DFT results

A neutral As vacancy in Al2PAs (P-4m2) (32-atom cell) was studied in HSE, where its theoretical widest gap in the density of states around EF equals 0.571 eV, its theoretical HOMO-LUMO energy gap ΔEHL equals 0.328 eV, its net spin magnetisation per cell equals 0.999 Bohr magnetons and its largest atomic spin magnetic moment equals 0.042 Bohr magnetons.

A neutral vacancy on the O sublattice (site 2 of 4) in orthorhombic La1 Na1 O6 Ti2 (Pmn21) (calculated in a cell of 40 atoms) was studied in DD-RSH-CAM, where its theoretical widest gap in the density of states around EF equals 3.103 eV, its theoretical HOMO-LUMO energy gap ΔEHL equals 0.000 eV and its largest atomic spin magnetic moment equals 0.144 Bohr magnetons.

Within HSE, a neutral Sb vacancy in YCd2SbO6 (R3) (40-atom cell) (remark: doubtful) is found to have a theoretical widest gap in the density of states around EF of 1.093 eV.

Experimentally, Ga0.5In0.5As (alloy) has a band gap of 0.8 eV (polycrystal, 100 K, direct, n = 5e16 to 2.5e18 cm-3, photoconductivity). Within HSE, neutral In on the Ga site in tetragonal As2 Ga1 In1 (P-4m2) (calculated in a cell of 32 atoms) is found to have a theoretical widest gap in the density of states around EF of 0.723 eV and a theoretical HOMO-LUMO energy gap ΔEHL of 0.723 eV.

V substituting for Zn in Hg3Zn2Te5 (Cm) (1 in 6) was studied in HISS, where its theoretical widest gap in the density of states around EF equals 0.950 eV, its theoretical HOMO-LUMO energy gap ΔEHL equals 0.950 eV, its net spin magnetisation per cell equals 3 Bohr magnetons and its largest atomic spin magnetic moment equals 2.751 Bohr magnetons.

As measured, undoped Ba1 Ga2 Se6 Si1 (alloy, R3) has a band gap of 2.88 eV. Within HSE, a neutral vacancy on the Se sublattice (site 4 of 6) in triclinic Ba1 Ga2 Se6 Si1 (P1) (calculated in a cell of 30 atoms) is found to have a theoretical widest gap in the density of states around EF of 2.902 eV and a theoretical HOMO-LUMO energy gap ΔEHL of 2.902 eV.

Within PBEsol+D3(BJ), a neutral Cu vacancy in SrCu2Se2 (P-3m1) (45-atom cell) is found to have a theoretical widest gap in the density of states around EF of 0.474 eV and a theoretical HOMO-LUMO energy gap ΔEHL of 0.000 eV.

triclinic Mg1 O6 Sc2 V1 (P1) was studied in GGA-PBEsol (remark: doubtful), where its theoretical widest gap in the density of states around EF equals 2.387 eV.

Cu substituting for Cd in MgCd3Te4 (P-43m) (1 in 12) was studied in DD-r2SCANH, where its theoretical widest gap in the density of states around EF equals 1.545 eV.

A Hg dopant on a Cd site in cubic Cd1 F6 Rb2 Zn1 (Fm-3m) (on 1 of 4 sublattice sites) was studied in HSE, where its theoretical widest gap in the density of states around EF equals 4.633 eV and its theoretical HOMO-LUMO energy gap ΔEHL equals 4.633 eV.

Within HSE, SrRuP2O8 (C2/m) (remark: doubtful) is found to have a theoretical widest gap in the density of states around EF of 1.989 eV.

Cd4Hg3Te7 (Cm) was studied in HSE, where its theoretical widest gap in the density of states around EF equals 0.610 eV and its theoretical HOMO-LUMO energy gap ΔEHL equals 0.610 eV.

A Ga dopant on a Zn site (site 2 of 2) in rhombohedral Be2 Mg1 S5 Zn2 (R3m) (on 1 of 6 sublattice sites) was studied in HSE, where its theoretical widest gap in the density of states around EF equals 2.667 eV, its theoretical HOMO-LUMO energy gap ΔEHL equals 0.581 eV, its net spin magnetisation per cell equals 0.999 Bohr magnetons and its largest atomic spin magnetic moment equals 0.301 Bohr magnetons.

A vanadium dopant on a Ni site (site 2 of 2) in rhombohedral Ni2 O6 Sb1 Sc1 (R3) (on 1 of 8 sublattice sites) was studied in GGA-PBEsol, where its theoretical widest gap in the density of states around EF equals 0.598 eV and its theoretical HOMO-LUMO energy gap ΔEHL equals 0.023 eV.

Experiment gives undoped KTaO3 (Pm-3m) a band gap of 3.4 eV. A S dopant on an O site in cubic KTaO3 (on 1 of 24 sublattice sites) was studied in HSE, where its theoretical widest gap in the density of states around EF equals 3.014 eV and its theoretical HOMO-LUMO energy gap ΔEHL equals 3.014 eV.

Within LDA, tetragonal Al2 C1 O1 (P-4m2) is found to have a theoretical widest gap in the density of states around EF of 0.875 eV and a theoretical HOMO-LUMO energy gap ΔEHL of 0.875 eV.

SrZrO3 (Pnma) was studied in r2SCAN+rVV10, where its theoretical widest gap in the density of states around EF equals 4.295 eV and its theoretical HOMO-LUMO energy gap ΔEHL equals 4.295 eV.

In5Al2Sb7 (Imm2) was studied in HSE, where its theoretical widest gap in the density of states around EF equals 0.743 eV and its theoretical HOMO-LUMO energy gap ΔEHL equals 0.743 eV.

Within HSE, a neutral vacancy on the N sublattice (site 6 of 8) in monoclinic Ga3 In3 N8 Sc2 (Cm) (calculated in a cell of 32 atoms) (remark: doubtful: the moment doesn't fit the electron count, so bands are partly filled on this k-mesh) is found to have a theoretical widest gap in the density of states around EF of 1.901 eV, a theoretical HOMO-LUMO energy gap ΔEHL of 0.000 eV, a net spin magnetisation per cell of 0.559 Bohr magnetons and a largest atomic spin magnetic moment of 0.038 Bohr magnetons.

A neutral vacancy on the In sublattice in trigonal Al2 In3 N8 Sc3 (P3m1) (calculated in a cell of 32 atoms) was studied in r²SCAN, where its theoretical widest gap in the density of states around EF equals 0.607 eV and its theoretical HOMO-LUMO energy gap ΔEHL equals 0.607 eV.

Within GGA-PBEsol, the neutral Y self-interstitial in orthorhombic Ag1 S2 Y1 (Pnma) (calculated in a cell of 32 atoms) is found to have a theoretical widest gap in the density of states around EF of 0.747 eV and a theoretical HOMO-LUMO energy gap ΔEHL of 0.000 eV.

Experiment gives undoped Mg2SiO4 (forsterite, Pnma) a band gap of 8.8 eV. Within DSH, C substituting for Si in Mg2SiO4 (P-3m1) (1 in 4) is found to have a theoretical widest gap in the density of states around EF of 8.634 eV and a theoretical HOMO-LUMO energy gap ΔEHL of 8.634 eV.

tetragonal Al1 In1 N8 Sc6 (P-42m) was studied in GGA-PBEsol, where its theoretical widest gap in the density of states around EF equals 2.177 eV and its theoretical HOMO-LUMO energy gap ΔEHL equals 2.177 eV.

Neutral Sc on the Sr site in rhombohedral O6 Ru1 Sc1 Sr2 (R-3) (calculated in a cell of 30 atoms) was studied in HSEsol (remark: not the ground state; doubtful), where its theoretical widest gap in the density of states around EF equals 1.449 eV.

Within mBJ, K2LiAlH6 (Fm-3m) is found to have a theoretical widest gap in the density of states around EF of 4.828 eV and a theoretical HOMO-LUMO energy gap ΔEHL of 4.828 eV.

A Eu dopant on an Y site in monoclinic Ba1 F5 Y1 (C2/c) (on 1 of 4 sublattice sites) was studied in HSE (remark: doubtful), where its theoretical widest gap in the density of states around EF equals 5.378 eV.

Measurements on undoped Ge1 Se2 (amorphous) find an optical gap of 2.1 eV (298 K). Within HSE06+D3(BJ), an I dopant on a Se site in monoclinic Ge1 Se2 (C2/m) (on 1 of 24 sublattice sites) is found to have a theoretical widest gap in the density of states around EF of 1.074 eV, a theoretical HOMO-LUMO energy gap ΔEHL of 0.090 eV, a net spin magnetisation per cell of 1 Bohr magnetons and a largest atomic spin magnetic moment of 0.106 Bohr magnetons.

A Ga dopant on a Zn site (site 1 of 2) in tetragonal Mg1 Te5 Zn4 (I-4m2) (on 1 of 12 sublattice sites) was studied in GGA-PBEsol, where its theoretical widest gap in the density of states around EF equals 0.974 eV and its theoretical HOMO-LUMO energy gap ΔEHL equals 0.000 eV.

When undoped GaAs0.25Sb0.75 (alloy, F-43m) is measured, the band gap is 0.68 eV (polycrystal, 300 K, optical). Within evGW0@r2SCAN, an Al dopant on a Ga site (site 2 of 6) in monoclinic As1 Ga4 Sb3 (Cm) (with 12.5% aluminum) is found to have a theoretical widest gap in the density of states around EF of 0.886 eV and a theoretical HOMO-LUMO energy gap ΔEHL of 0.886 eV.

Within r²SCAN, NaBaGaF6 (P312) is found to have a theoretical widest gap in the density of states around EF of 7.101 eV and a theoretical HOMO-LUMO energy gap ΔEHL of 7.101 eV.

triclinic Al6 As10 Ga9 P3 Te2 (P1) (near pair) was studied in PBEsol+D3(BJ), where its theoretical widest gap in the density of states around EF equals 0.876 eV and its theoretical HOMO-LUMO energy gap ΔEHL equals 0.000 eV.

Ba substituting for K (8-fold site) in K2P3 (Fddd) (1 in 16) was studied in WC, where its theoretical widest gap in the density of states around EF equals 0.702 eV and its theoretical HOMO-LUMO energy gap ΔEHL equals 0.000 eV.